Q: What does PBE+D3(BJ) give for SiS2-type BeCl₂?
A: The a is 5.168 angstrom, the unit cell dimension b is 9.771 angstrom, the unit cell dimension c is 5.205 angstrom, the density is 2.019 g/cm^3 and the average nearest-neighbor distance is 2.032 angstrom.
Experimentally, it has a = 5.285, b = 9.807, c = 5.227 Å (diffraction, on the paper's own axes) and a density of 1.9 g/cm³ (orthorhombic, 298 K).

Task: estimate the SCAN result for Al₃PAs₂ in P3m1.
Answer: CBM effective mass 0.32 m0

Task: estimate the WC result for CoMnHf in Imma (remark: not the ground state).
Answer: DOS within ~0.2 eV of EF 1.098 states/eV per atom, electron spin polarization in an energy window around EF -3.80 % and maximum local spin moment 0.996 μB

Q: What does PET-OMat-S+D3(BJ) (machine-learned potential) give for SnO in Cmc2₁ (pressure: 2 GPa)?
A: The V/N is 16.1 Å^3/atom.
As measured, SnO (Cmc21) at ambient pressure has a volume of 19.88 Å³/atom (diffraction).

Task: estimate the LAK result for SiGe₅N₈ in Pm.
Answer: calculated Eg (direct) 3.476 eV

Q: What does PBE+D3 give for Al₂NP in R3m (remark: without LO-TO splitting)?
A: The ω_max(Γ) is 639 cm-1.

Task: estimate the GGA-PBE result for Co₆WTa in P-6m2 (alternating spin-up and spin-down (0001) planes).
Answer: net spin moment 0.00 Bohr magnetons per atom

Task: estimate the HSE06 hybrid DFT result for HfSiO₄ in P-42₁m (pressure: 10 GPa).
Answer: calculated Eg (direct) 4.881 eV

Q: What does GGA-PBE give for ZrHfO₄ in I-4m2?
A: The static dielectric constant ε0 is 15.0.
Experimentally, Hf0.5Zr0.5O2 (alloy, mixed orthorhombic/tetragonal) has a static permittivity of 36 (298 K, 10 nm ALD film, oxygen-rich (10 s ozone dose), 1 kHz, zero bias, small-signal capacitance).

Task: estimate the PET-OMAD-S+D3(BJ) (machine-learned potential) result for Mo4SSe7 in Cm (at 1 GPa).
Answer: V/N 18.1 Å^3/atom

Task: estimate the GGA-PBEsol result for full-Heusler AlCo₂Cr ((111)-plane biaxial strain: +1%).
Answer: a 5.664 angstrom, density 7.196 g/cm^3, average nearest-neighbor distance 2.426 angstrom, minimum first-shell distance around Co 2.425 angstrom, maximum first-shell Co–neighbour separation r_max 2.462 angstrom and strain component in the direction normal to (111) -0.529 %
In experiments on unstrained AlCo2Cr (L21 full Heusler, Fm-3m), a = 5.73 Å.

Task: estimate the GGA-PBE result for ZrVSiN in R3m.
Answer: V/N 13.7 Å^3/atom

Task: estimate the rev-vdW-DF2 result for Sc2Ge2Te5 in P-3m1 (at 6 GPa).
Answer: calculated band gap Eg 0.20 eV

Q: What does TPSS give for osbornite (TiN)?
A: The DOS within ~0.2 eV of EF is 0.417 states/eV per atom and the Fermi velocity averaged over the Fermi surface is 7.152 10⁵ m/s.

Q: What does GGA-PBE give for Ga₂MgN₂ in R-3m?
A: The V/N is 12.0 Å^3/atom.

Q: What does GGA-PBE give for Pb₃Mg in P-6m2?
A: The a is 3.526 angstrom, the unit cell dimension c is 11.04 angstrom, the density is 9.025 g/cm^3 and the average nearest-neighbor distance is 3.317 angstrom.